Calculated properties

We ran optB88-vdW//rev-vdW-DF2 on Ti7P4 (C2/m) (remark: not checked against measurements) and found that its ΔE_f (from solid Ti and black phosphorus) is -1.14 eV/atom.
We ran rev-vdW-DF2 on Pd5Al3 (Pbam) (remark: counts from a falsely ferromagnetic state of an element) and found that its ΔE_f is -0.85 eV/atom.
When zirconium diphosphide (Pnma) is calculated with rev-vdW-DF2 (remark: not checked against measurements), the ΔE_f (from solid Zr and black phosphorus) is -1.05 eV/atom.
We ran optB88-vdW//rev-vdW-DF2 on Zr3P (P4_2/n) (remark: not checked against measurements) and found that its ΔE_f (from solid Zr and black phosphorus) is -0.88 eV/atom.
Measurements on Nb3Al (Pm-3n) find a formation enthalpy of -77 kJ/mol (powder, 298 K, Knudsen effusion vapour pressure). We ran RPBE//rev-vdW-DF2 on Cr3Si-type triniobium aluminide and found that its ΔE_f is -0.19 eV/atom.
Measurements on Sc2O3 (Ia-3) find a formation enthalpy of -1908.3 kJ/mol (cubic, 298 K). When cubic Sc2O3 (Ia-3) is calculated with r2SCAN+rVV10//rev-vdW-DF2 (remark: not checked against measurements; counts from a magnetic state of an element, which rev-vdW-DF2 finds nonmagnetic), the ΔE_f is -3.92 eV/atom.
Measurements on VF5 (Pnma) find a formation enthalpy of -1481 kJ/mol (orthorhombic). We ran r2SCAN+rVV10//rev-vdW-DF2 on VF5 (Pnma) (remark: not checked against measurements; has imaginary modes) and found that its ΔE_f is -2.95 eV/atom.
As measured, TiH2 (I4/mmm) has a formation enthalpy of -144.3 kJ/mol, or -0.4985 eV/atom (298.15 K). We ran optB88-vdW//rev-vdW-DF2 on ε-titanium(II) hydride (remark: not checked against measurements) and found that its ΔE_f is -0.53 eV/atom.
We ran RPBE on r2SCAN geometries on Ta4N5 (I4/m) and found that its ΔE_f is -0.89 eV/atom.
We ran optB88-vdW//rev-vdW-DF2 on L10 PtZn (remark: not checked against measurements) and found that its ΔE_f is -0.56 eV/atom.
We ran PBEsol on rescaled r2SCAN geometries on Ti2CN (I4_1/amd) and found that its ΔE_f is -1.46 eV/atom.
Experiment gives Zr2Al3 (Fdd2) a formation enthalpy of -270 kJ/mol (Knudsen effusion). We ran rev-vdW-DF2 on Zr2Al3 (Fdd2) and found that its ΔE_f is -0.53 eV/atom.
When molybdenum(III) iodide (P6_3/mcm) is calculated with optB88-vdW//rev-vdW-DF2 (remark: not checked against measurements; has imaginary modes; open d shells are described poorly without a U), the ΔE_f (from solid Mo and I₂ gas) is -0.56 eV/atom.
We ran rev-vdW-DF2 on tantalum(V) iodide (Pnma) (remark: not checked against measurements) and found that its ΔE_f (from solid Ta and I₂ gas) is -0.78 eV/atom.
When Rh2Si (Pnma) is calculated with r2SCAN+rVV10//rev-vdW-DF2, the ΔE_f is -0.75 eV/atom.
We ran RPBE//rev-vdW-DF2 on Ti6O (P-31c) (remark: not checked against measurements) and found that its ΔE_f is -0.76 eV/atom.
We ran r2SCAN+rVV10//rev-vdW-DF2 on NbP (I41md) (remark: not checked against measurements) and found that its ΔE_f (from solid Nb and black phosphorus) is -1.13 eV/atom.
We ran rev-vdW-DF2 on Hf4Al3 (P6/mmm) and found that its ΔE_f is -0.39 eV/atom.
When Pd5Al (Pnma) is calculated with r2SCAN+rVV10//rev-vdW-DF2 (remark: counts from a falsely ferromagnetic state of an element), the ΔE_f is -0.46 eV/atom.
In experiments on MoSi2 (I4/mmm), the formation enthalpy is -132 kJ/mol (298 K, Knudsen effusion). When α-moly disilicide is calculated with r2SCAN+rVV10//rev-vdW-DF2, the ΔE_f is -0.49 eV/atom.
When molybdenum trichloride oxide (P2_1/c) is calculated with optB88-vdW//rev-vdW-DF2 (remark: not checked against measurements; has imaginary modes; open d shells are described poorly without a U), the ΔE_f (from solid Mo and O₂ gas and Cl₂ gas) is -1.39 eV/atom.
Experiment gives Ta2H (phase not stated) a formation enthalpy of -32.6 kJ/mol, or -0.113 eV/atom (single crystal, 298 K). When beta-tantalum hemihydride is calculated with optB88-vdW//rev-vdW-DF2 (remark: not checked against measurements), the ΔE_f is -0.14 eV/atom.
Measurements on TaN (phase not stated) find a formation enthalpy of -58.2 kcal/mol, or -1.26 eV/atom (298 K). We ran PBEsol on rescaled r2SCAN geometries on TaN (P-62m) and found that its ΔE_f is -1.34 eV/atom.
We ran RPBE//rev-vdW-DF2 on Rh2Zn11 (I-43m) (remark: not checked against measurements) and found that its ΔE_f is -0.24 eV/atom.
In the lab, Mo4O11 (P21/c) shows a formation enthalpy of -2834 kJ/mol (mP60, single crystal, 298.15 K, derived from peritectic phase equilibrium). When Mo4O11 (P21/c) is calculated with rev-vdW-DF2 (remark: not checked against measurements; has imaginary modes), the ΔE_f is -2.08 eV/atom.
When Ru2Al3 (I4/mmm) is calculated with r2SCAN+rVV10//rev-vdW-DF2, the ΔE_f is -0.76 eV/atom.
When zinc-blende BP (F-43m) is calculated with r2SCAN+rVV10//rev-vdW-DF2 (remark: not checked against measurements), the ΔE_f (from α-boron and black phosphorus) is -0.49 eV/atom.
Experiment gives TiSi2 (Fddd) a formation enthalpy of -42.9 kcal/mol (298 K). When C54 titanium disilicide is calculated with optB88-vdW//rev-vdW-DF2, the ΔE_f is -0.43 eV/atom.
When cubic aluminum monophosphide is calculated with optB88-vdW//rev-vdW-DF2 (remark: not checked against measurements; has imaginary modes), the ΔE_f (from solid Al and black phosphorus) is -0.77 eV/atom.
We ran r2SCAN+rVV10//rev-vdW-DF2 on divanadium phosphide (Pnma) (remark: not checked against measurements) and found that its ΔE_f (from solid V and black phosphorus) is -0.89 eV/atom.
When Ni2Al3 (P-3m1) is measured, the formation enthalpy is -282.6 kJ/mol (δ). When δ-Ni2Al3 (P-3m1) is calculated with r2SCAN+rVV10//rev-vdW-DF2, the ΔE_f is -0.63 eV/atom.
We ran r2SCAN+rVV10//rev-vdW-DF2 on rhombohedral B13C2 (remark: not checked against measurements) and found that its ΔE_f is -0.09 eV/atom.